{"formula": "KTi2CP", "sg": "P4mm", "xc": "PET-OMAD-S (machine-learned potential)", "remark": "without LO-TO splitting", "highest zone-center phonon frequency [cm⁻¹]": 568}
{"formula": "HfZrTa2O8", "sg": "Pm", "xc": "SevenNet-0 (machine-learned potential)", "remark": "without LO-TO splitting", "highest zone-center phonon frequency [cm⁻¹]": 536}
{"formula": "Ge2Ga2S5", "sg": "P-3m1", "xc": "DFT-LDA", "remark": "without LO-TO splitting", "highest zone-center phonon frequency [cm⁻¹]": 322}
{"formula": "ordered In0.5Ga0.5Sb", "sg": "P3m1", "xc": "MACE-MPA-0 (machine-learned potential)", "remark": "without LO-TO splitting", "highest zone-center phonon frequency [cm⁻¹]": 194}
{"formula": "rhombohedral tungsten disulphide", "case": "+1% isotropic strain within the (10-10) plane", "xc": "SevenNet-l3i5+D3(BJ) (machine-learned potential)", "remark": "without LO-TO splitting", "highest zone-center phonon frequency [cm⁻¹]": 436, "experimental value": "WS2 (P63/mmc): highest zone-centre phonon = 438 cm⁻¹ (at 300 K, by infrared reflectance, on a pressed pellet)"}
{"formula": "TaW", "sg": "Cmmm", "case": "-1.5% [100] uniaxial strain", "xc": "DFT (PBEsol)", "remark": "without LO-TO splitting", "highest zone-center phonon frequency [cm⁻¹]": 203}
{"formula": "InAlO3", "sg": "R32", "xc": "MACE-MPA-0+D3(BJ) (machine-learned potential)", "remark": "without LO-TO splitting", "highest zone-center phonon frequency [cm⁻¹]": 672}
{"formula": "hexagonal gallium(III) nitride", "case": "uniaxial [11-20] strain of +1.5%, laterally clamped", "xc": "vdW-DF-cx", "remark": "without LO-TO splitting", "highest zone-center phonon frequency [cm⁻¹]": 650, "experimental value": "unstrained GaN (P63mc): highest zone-centre phonon = 692 cm⁻¹ (300 K, inelastic x-ray scattering)"}
{"formula": "Li2InPb", "sg": "Fm-3m", "xc": "DFT (PBEsol)", "remark": "without LO-TO splitting", "highest zone-center phonon frequency [cm⁻¹]": 279}
{"formula": "Sc3B5N8", "sg": "C2", "xc": "PET-OMat-S (machine-learned potential)", "remark": "without LO-TO splitting", "highest zone-center phonon frequency [cm⁻¹]": 1255}
{"formula": "alpha-lithium metaaluminate", "case": "+1% isotropic strain within the (11-20) plane", "xc": "DFT-LDA", "remark": "without LO-TO splitting", "highest zone-center phonon frequency [cm⁻¹]": 721}
{"formula": "rubidium hexachloroplatinate(IV)", "sg": "Fm-3m", "case": "fixed K2PtCl6 cell", "xc": "DFT (PBEsol)", "remark": "without LO-TO splitting", "highest zone-center phonon frequency [cm⁻¹]": 344}
{"formula": "zirconium(IV) telluride", "sg": "P-3m1", "case": "+1.5% (0001) biaxial strain, out-of-plane dimension fixed", "xc": "DFT-LDA", "remark": "without LO-TO splitting", "highest zone-center phonon frequency [cm⁻¹]": 216}
{"formula": "ZrHf3O8", "sg": "P2/m", "case": "on the lattice of ZrTi3O8", "xc": "DFT (PBE)", "remark": "without LO-TO splitting", "highest zone-center phonon frequency [cm⁻¹]": 867}
{"formula": "tantalum(IV) selenide", "case": "2D sheet", "xc": "PET-OMat-S (machine-learned potential)", "remark": "without LO-TO splitting", "highest zone-center phonon frequency [cm⁻¹]": 255}
{"formula": "spinel Y2CdS4", "sg": "Fd-3m", "case": "-0.5% biaxial strain in the (001) plane", "xc": "r2SCAN meta-GGA", "remark": "without LO-TO splitting", "highest zone-center phonon frequency [cm⁻¹]": 337}